{"formula": "PbZrO3", "sg": "Amm2", "xc": "PBEsol", "lattice constant a [Å]": 4.118, "lattice constant b [Å]": 5.864, "lattice constant c [Å]": 5.995, "density [g/cm³]": 7.947, "mean distance to the nearest neighbour [Å]": 2.097, "shortest distance from O to its first shell of neighbours [Å]": 2.016, "lab value": "a = 4.134, b = 5.89, c = 5.897 Å (diffraction, on the paper's own axes); PbZrO3 (Pbam): density 8.3 g/cm³"}
{"formula": "ZnAs", "sg": "Pbca", "xc": "PBE", "lattice constant a [Å]": 5.736, "lattice constant b [Å]": 7.324, "lattice constant c [Å]": 7.637, "density [g/cm³]": 5.808, "mean distance to the nearest neighbour [Å]": 2.478, "shortest distance from As to its first shell of neighbours [Å]": 2.462, "lab value": "a = 5.661, b = 7.277, c = 7.56 Å (100 K, diffraction, on the paper's own axes)"}
{"formula": "Zr8Co3Cu", "sg": "No. 21", "xc": "PBE", "lattice constant a [Å]": 5.369, "lattice constant b [Å]": 9.185, "lattice constant c [Å]": 9.012}
{"formula": "Sr4V2AgO9", "sg": "No. 42", "xc": "PBE+U", "lattice constant a [Å]": 5.478, "lattice constant b [Å]": 29.93, "lattice constant c [Å]": 5.501}
{"formula": "Cs2HgGeBr6", "sg": "No. 123", "xc": "PBEsol", "lattice constant a [Å]": 5.485, "lattice constant c [Å]": 22.19, "density [g/cm³]": 5.066, "mean distance to the nearest neighbour [Å]": 2.947, "shortest distance from Hg to its first shell of neighbours [Å]": 2.744, "longest distance from Hg to its first shell of neighbours [Å]": 2.922}
{"formula": "MnIrSi", "sg": "Pnma", "xc": "PBE", "lattice constant a [Å]": 6.040, "lattice constant b [Å]": 3.859, "lattice constant c [Å]": 7.243}
{"formula": "HfSi2O6", "sg": "No. 21", "case": "-2.4% (100) biaxial strain", "xc": "PBE", "lattice constant a [Å]": 5.364, "lattice constant b [Å]": 9.705, "lattice constant c [Å]": 5.902, "density [g/cm³]": 3.574, "mean distance to the nearest neighbour [Å]": 1.666, "shortest distance from Hf to its first shell of neighbours [Å]": 1.943}
{"formula": "ordered PbS0.25Se0.75", "sg": "No. 6", "case": "under an applied pressure of 6 GPa", "xc": "rev-vdW-DF2", "lattice constant a [Å]": 4.085, "lattice constant b [Å]": 4.344, "lattice constant c [Å]": 11.26, "density [g/cm³]": 9.121, "mean distance to the nearest neighbour [Å]": 2.775}
{"formula": "Ta2W3VC6", "sg": "No. 8", "xc": "r2SCAN", "lattice constant a [Å]": 5.898, "lattice constant b [Å]": 5.650, "lattice constant c [Å]": 7.802, "density [g/cm³]": 13.48, "mean distance to the nearest neighbour [Å]": 2.185, "β of the conventional cell [°]": 100.9}
{"formula": "KLaMg2O4", "sg": "No. 123", "case": "-1.5% (001) biaxial strain", "xc": "PBEsol", "lattice constant a [Å]": 3.975, "lattice constant c [Å]": 7.168, "density [g/cm³]": 4.261, "mean distance to the nearest neighbour [Å]": 2.167, "shortest distance from Mg to its first shell of neighbours [Å]": 1.995, "longest distance from Mg to its first shell of neighbours [Å]": 1.995}
{"formula": "ordered Ta1.5Nb0.5O5", "sg": "No. 6", "case": "-2.4% (010) biaxial strain", "xc": "PBE", "lattice constant a [Å]": 3.775, "lattice constant b [Å]": 3.898, "lattice constant c [Å]": 12.84, "density [g/cm³]": 6.994, "mean distance to the nearest neighbour [Å]": 1.915, "shortest distance from Nb to its first shell of neighbours [Å]": 1.858}
{"formula": "TaNbO5", "sg": "No. 25", "xc": "PBE", "lattice constant a [Å]": 3.849, "lattice constant b [Å]": 7.392, "lattice constant c [Å]": 6.246, "density [g/cm³]": 6.613, "mean distance to the nearest neighbour [Å]": 1.931, "shortest distance from O to its first shell of neighbours [Å]": 1.882}
{"formula": "AgCuGa2Se4", "sg": "No. 82", "xc": "PBE", "lattice constant a [Å]": 5.841, "lattice constant c [Å]": 11.35, "density [g/cm³]": 5.376, "mean distance to the nearest neighbour [Å]": 2.481, "shortest distance from Se to its first shell of neighbours [Å]": 2.454, "longest distance from Se to its first shell of neighbours [Å]": 2.633}
{"formula": "BaSrTiSnO6", "sg": "Pmmm", "xc": "LDA", "lattice constant a [Å]": 3.994, "lattice constant b [Å]": 5.620, "lattice constant c [Å]": 5.644, "density [g/cm³]": 6.390, "mean distance to the nearest neighbour [Å]": 2.129, "shortest distance from Sr to its first shell of neighbours [Å]": 2.796}
{"formula": "ordered In0.5Ga0.5N", "sg": "No. 156", "xc": "PBEsol", "lattice constant a [Å]": 3.354, "lattice constant c [Å]": 16.50, "density [g/cm³]": 6.586, "mean distance to the nearest neighbour [Å]": 2.004, "shortest distance from Ga to its first shell of neighbours [Å]": 1.923, "longest distance from Ga to its first shell of neighbours [Å]": 2.024}
{"formula": "ordered WSe0.25S1.75", "sg": "No. 160", "case": "-1% (0001) biaxial strain", "xc": "PBE+D3(BJ)", "lattice constant a [Å]": 6.280, "lattice constant c [Å]": 18.39, "density [g/cm³]": 8.239, "mean distance to the nearest neighbour [Å]": 2.412, "shortest distance from W to its first shell of neighbours [Å]": 2.401, "longest distance from W to its first shell of neighbours [Å]": 2.525}